| Crystal | Symmetry | System | Theory | Result | expt. |
|---|---|---|---|---|---|
| rutile iridium dioxide | - | - | r2SCANh | calculated Eg 0.0 eV | band gap = 0 eV (rutile, metallic, no gap) |
| monoclinic NaTi2VO6 | P21/m | - | r2SCAN+rVV10 | net spin moment 0.0 μB per atom | - |
| hexagonal IrCu | P-6m2 | - | r2SCAN meta-GGA | net spin moment 0.3 μB per atom | - |
| orthorhombic KMnHO | Cmce | - | r2SCAN+rVV10 | ρ_calc 3.04 g/cc; energy above the lowest-energy combination of other phases 15 meV atom⁻¹; cohesive energy per atom 3.51 eV/atom | - |
| trigonal EuMg2Bi2 | P-3m1 | - | HSE06 hybrid DFT | calculated min. direct gap 1.03 eV | band gap = 0.3 eV (powder, thermal gap from Arrhenius fit of intrinsic resistivity) |
| orthorhombic MnPt15Al4 | Cmmm | - | r2SCAN meta-GGA | cell volume per atom 15 Å^3/atom | - |
| hexagonal Na2Rh9Tl2Pb6 | P6/mmm | ISPIN = 1 | r2SCAN meta-GGA | E_f -0.1 eV/atom | - |
| hexagonal Ac2Pt3Si | P6/mmm | - | r2SCAN meta-GGA | E_f -1.2 eV/atom | - |
| W2Be10C7 | R3m | - | r2SCAN+rVV10 | net spin moment 0.0 μB per atom | - |
| monoclinic CsKMn3S4 | C2/m | - | r2SCAN meta-GGA | ρ_calc 3.41 g/cc; energy above the lowest-energy combination of other phases 9 meV atom⁻¹; cohesive energy per atom 3.87 eV/atom | - |
| monoclinic LiLa2BiO6 | P21/c | - | DFT (PBE) | cell volume per atom 14 Å^3/atom | - |
| monoclinic AcSn2Br7 | P21 | - | r2SCAN+rVV10 | ρ_calc 4.85 g/cc; cohesive energy per atom 3.51 eV/atom | - |
| orthorhombic RbFeSBr2 | Pbcm | - | r2SCAN+rVV10 | cell volume per atom 30 Å^3/atom | - |
| tetragonal Cs2NaAgBr6 | I4/mmm | - | HSEsol | calculated Eg 0.9 eV | - |
| tetragonal MnPt2N | I4/mmm | - | DFT (PBE) | net spin moment 0.8 μB per atom | - |
| Ba4CeMn3O12 | R-3m | - | r2SCAN+U | calculated min. direct gap 2.35 eV | - |